compound & symmetry & system & functional & remark & volume [Å³ per atom] & lab value \\
\hline
intermetallic Sc$_3$Au$_2$Ag & P4/mmm, #123 & - & mBEEF & - & 20 & - \\
yttrium zirconium phosphide Y$_2$ZrP$_3$ & P$\bar{3}$m1, #164 & - & DFT (PBEsol) & - & 20 & - \\
GdTlS2 & R-3m & - & r2SCAN meta-GGA & - & 27 & - \\
C$_{15}$H$_{30}$InN$_3$O$_3$S$_3$ & P$\bar{1}$, #2 & - & HSE06+D3 & doubtful: the cell isn't fully relaxed & 10 & - \\
SnGe4Se5 & C2/m & -0.5% uniaxial strain along [100] & r2SCAN meta-GGA & - & 23 & - \\
indium silver cobalt antimonide In$_3$Ag$_2$Co$_2$Sb$_3$ & P3m1, #156 & P = 2 GPa & r2SCAN+SOC & - & 21 & - \\
K5CuAs2 & R-3m & - & DFT (PBEsol) & - & 30 & K5CuAs2 (P63/mmc): volume = 29.38 Å³/atom (diffraction) \\
thallium arsenide TlAs$_2$ & P6/mmm, #191 & - & DFT (PBEsol) & - & 22 & - \\